* Mn2FePtNi8 in No. 8: GGA-PBEsol magnetic moment per atom 1.2 μ_B/atom
* Fe2AlGe in No. 139: vdW-DF2 magnetic moment per atom 0.0 μ_B/atom
* MoIrCo6 in No. 123: r²SCAN magnetic moment per atom 1.2 μ_B/atom
* Cu3CoPt2Ni2 in No. 47: GGA-PBEsol magnetic moment per atom 0.4 μ_B/atom
* RuRh3Co2 in No. 156: LDA magnetic moment per atom 0.5 μ_B/atom
* MnB4 in Immm, +2.4% biaxial strain in the (100) plane, other dimensions held: GGA-PBEsol magnetic moment per atom 0.1 μ_B/atom
* perovskite SrFeO3, spin-parallel state: HSE12s magnetic moment per atom 0.8 μ_B/atom [lab value: SrFeO3 (Pm-3m): saturation moment per atom 0.7 μB (in a saturating field, 4 K, pulsed-field magnetization along [111])]
* V3Nb3Ge2Si in P-62m, at 10 GPa: r²SCAN magnetic moment per atom 0.4 μ_B/atom